Simulation summary

According to DFT-PBEsol, MnCoNbSi2 (I-4m2) (remark: not the ground state) has a Hill-averaged shear modulus G_H of 77.62 GPa, a VRH Young's modulus of 207.0 GPa, a C11 of 292.0 GPa, a C12 of 167.5 GPa, a C13 of 169.6 GPa and a C33 of 270.8 GPa.
According to DFT-r2SCAN, trigonal KIrTe2 (P-3m1, No. 164) has an average volume per atom of 28.2 Å3/atom.
When unstrained MgSe (rock salt, Fm-3m) is measured, the refractive index is 2.44 (at 589 nm). According to mBJ, zinc-blende MgSe (F-43m) (+3% biaxial strain in the (001) plane) has a photon energy at which the absorption coefficient reaches 10 μm⁻¹ of 4.952 eV, a R(589 nm) of 12.19 %, a RI at 589 nm of 2.073, an extinction coefficient k at 589 nm of 0.000, a RI at 193 nm of 2.782 and an extinction coefficient k at 193 nm of 1.864.
According to DFT-HSE06, pyrite-type GeN2 (Pa-3, No. 205) (-3% uniaxial strain along [111], other dimensions held) has a photon energy at which the absorption coefficient reaches 10 μm⁻¹ of 5.477 eV, a R(589 nm) of 16.64 %, a RI at 589 nm of 2.378, an extinction coefficient k at 589 nm of 0.000, a RI at 193 nm of 2.934 and an extinction coefficient k at 193 nm of 0.333.
At the PBEsol+DMFT level, rhombohedral Hf3Co8Au (R3m, No. 160) shows a theoretical energy band gap of 0.00 eV.
Experimentally, unstrained PdSe2 (Pbca) has a volume of 21.20 Å³/atom (diffraction). At the HSE12s level, 1T-palladium diselenide (-1.2% uniaxial strain along [0001]) shows an average volume per atom of 20.0 Å3/atom.
At the DFT-HSE06 level, rhombohedral HgIn4P4Te (R3m, No. 160) shows a theoretical minimum direct band gap of 0.334 eV.
At the revTPSS level, tetragonal Y2BiC2 (I4/mmm, No. 139) (on the lattice of Y2BiO2) shows a density of states within about 0.2 eV of the Fermi energy of 0.738 states/eV per atom.
According to DFT-r2SCAN, AgCu2F4 (P-42m) (at 1 GPa) has a R(589 nm) of 3.369 %, a RI at 589 nm of 1.381, an extinction coefficient k at 589 nm of 0.218, a RI at 193 nm of 1.564 and an extinction coefficient k at 193 nm of 0.285.
According to DFT-PBEsol, hexagonal AuRhSe2 (P63/mmc, No. 194) (+2.25% shear strain between [0001] and [11-20]) has an E_strained − E_unstrained of 0.411 meV/atom and a shearing stress of 0.272 GPa.
At the PET-MAD-S 1.6 (machine-learned potential) level, Hf2NbMo3 (R-3m) shows a lowest zone-center optical phonon frequency (negative if imaginary) of 122.0 cm⁻¹.
According to PBEsol+D3(BJ), Ca2ZnO3 (P-3m1) has an average volume per atom of 11.8 Å3/atom.
According to ωB97X, trigonal H2Ca2O3 (P-3m1, No. 164) (-1.6% uniaxial strain along [11-20]) has a theoretical energy band gap of 10.46 eV.
According to DFT-PBEsol, monoclinic U2CoS5 (C2/c, No. 15) (+4.5% biaxial strain in the (001) plane, other dimensions held) has a mean NN distance of 2.503 Å, a shortest S–neighbor distance in the first coordination shell of 2.405 Å and a distance from S to its farthest first-shell neighbor of 2.805 Å.
At the TPSS level, AuAlTeSe (P4mm) shows an average volume per atom of 22.4 Å3/atom.
According to DFT-HSE06, monoclinic SrNiP6 (C2/m, No. 12) (on the lattice of SrPdP6) has a theoretical energy band gap of 0.41 eV.
At the PBEsol+DMFT level, rhombohedral ZrAlFe3Co (R3m, No. 160) (remark: not the ground state) shows a largest local d moment surviving at long times in the paramagnet of 0.951 μB, a largest instantaneous d-shell moment m_inst of 1.981 μB and a quasiparticle mass enhancement factor m*/m_b of 2.175.
According to DFT-r2SCAN, monoclinic HfWO5 (Cm, No. 8) (remark: doubtful) has a conduction-band effective mass of 0.76 m_e.
As measured, TiAg (P4/nmm) has a formation enthalpy of -3.199 kJ/mol (powder, direct synthesis calorimetry). At the RPA@PBEsol level, cubic TiAg (Fd-3m, No. 227) (remark: doubtful: it includes the strain energy of another functional's geometry) shows a formation energy per atom of 0.25 eV per atom.
According to DFT-r2SCAN, tetragonal AgInSn (P4mm, No. 99) (at 4 GPa) has a density of states within about 0.2 eV of the Fermi energy of 0.390 states/eV per atom.
When N2 (Pa-3) is measured, the optical gap is 8.5 eV (film, 6 K, VUV absorption). According to B1WC, monoclinic elemental nitrogen (P21, No. 4) (at 3 GPa) has a theoretical minimum direct band gap of 8.552 eV.
According to r2SCAN+rVV10, tetragonal Mo8Cr (I4/mmm, No. 139) (+2% biaxial strain in the (001) plane) has a theoretical energy band gap of 0.00 eV.
According to DFT-r2SCAN, tetragonal GdO2 (P42/mnm, No. 136) has an average volume per atom of 15.8 Å3/atom.
According to DFT-HSE06, Rb2K2MgBi2 (R-3m) has a theoretical energy band gap of 0.69 eV.
According to LAK, TiHfN2 (R-3m) has a theoretical energy band gap of 0.00 eV.
At the PET-OMat-S (machine-learned potential) level, tetragonal Cs2HfClBr5 (I4mm, No. 107) shows a lowest zone-center optical phonon frequency (negative if imaginary) of 16.49 cm⁻¹.
According to DFT-PBEsol, monoclinic ordered Zr0.5Ti0.5AsSe (C2/m, No. 12) has a theoretical energy band gap of 0.00 eV.
At the DFT-PBEsol level, trigonal ordered Zn0.5Hg0.5S0.5Se0.5 (P3m1, No. 156) (remark: without LO-TO splitting) shows a maximum zone-center phonon frequency (no LO-TO splitting) of 293 cm⁻¹.
At the rVV10 level, monoclinic C6F4I2 (P21/c, No. 14) shows a harmonic mean of the directional hole effective masses of 1.617 m_e.
At the DD-r2SCANH level, rhombohedral LuAlB2O6 (R-3, No. 148) shows a theoretical minimum direct band gap of 9.472 eV and a median optical excitation energy of 15.79 eV.
At the DFT-r2SCAN level, tetragonal Cu2HgSnTe4 (I-42m, No. 121) (+3% biaxial strain in the (100) plane) shows an average volume per atom of 30.9 Å3/atom.
At the rev-vdW-DF2 level, orthorhombic tricarbon dioxide (Cmce, No. 64) (remark: doubtful) shows a harmonic mean of the directional hole effective masses of 2.943 m_e.